Simulation summary

tetragonal Mg<sub>2</sub>RuAg in P4/mmm by DFT (r2SCAN) => volume 16.1 Å³/atom
orthorhombic Ga<sub>4</sub>N<sub>2</sub>PAs in Amm2 by DFT (r2SCAN) => volume 16.0 Å³/atom
cubic MgZnC in F-43m, 1 + 1 superlattice by DFT-LDA => volume 11.5 Å³/atom
cubic dichromium phosphide in Fm-3m by DFT (r2SCAN) (remark: doubtful) => volume 14.6 Å³/atom; vs expt.: Cr2P (Imm2): volume 12.10 Å³/atom (diffraction)
orthorhombic HfVNi<sub>2</sub>Ge<sub>2</sub> in Pmm2, 2 + 2 superlattice by DFT (r2SCAN) => volume 14.3 Å³/atom
trigonal SrPbH<sub>2</sub>O<sub>2</sub>ClBr in P3m1, 1 + 1 superlattice by MACE-MPA-0 (machine-learned potential) => volume 20.3 Å³/atom
Ca2CdZnS4 in Pmm2 by hybrid DFT (HSE06) => volume 26.7 Å³/atom
4H-SnSe2 in P63mc by PBEsol+D3 (remark: doubtful: it relaxed to a cell whose proportions differ from the given one's by over 8%) => volume 24.6 Å³/atom; vs expt.: SnSe2 (P-3m1): volume 25.73 Å³/atom (diffraction)
hexagonal ScTlCu<sub>2</sub>O<sub>4</sub> in P-6m2, 2 + 2 superlattice by MACE-MPA-0 (machine-learned potential) => volume 14.4 Å³/atom
delta-tungsten mononitride by DFT-LDA => volume 9.8 Å³/atom; vs expt.: volume 10.23 Å³/atom (diffraction)
monoclinic CaPt<sub>2</sub>BiSb in P2<sub>1</sub>/m by PET-MAD-S 1.6 (machine-learned potential) => volume 23.8 Å³/atom
orthorhombic La<sub>4</sub>GePTe<sub>2</sub> in Cmmm by PET-MAD-S 1.6 (machine-learned potential) => volume 31.9 Å³/atom
monoclinic Ca<sub>2</sub>Sn<sub>4</sub>Se<sub>3</sub>S<sub>3</sub> in P2/m, 1 + 1 superlattice by DFT-LDA => volume 24.4 Å³/atom
rhombohedral RbCs<sub>2</sub>Cu<sub>3</sub>P<sub>2</sub> in R-3m by DFT (PBEsol) => volume 26.9 Å³/atom
tetragonal germanium diselenide in I-42d by MACE-MPA-0+D3(BJ) (machine-learned potential) => volume 26.4 Å³/atom
B1 cadmium telluride by optB88-vdW => volume 29.1 Å³/atom; vs expt.: CdTe (F-43m): volume 34.01 Å³/atom (diffraction)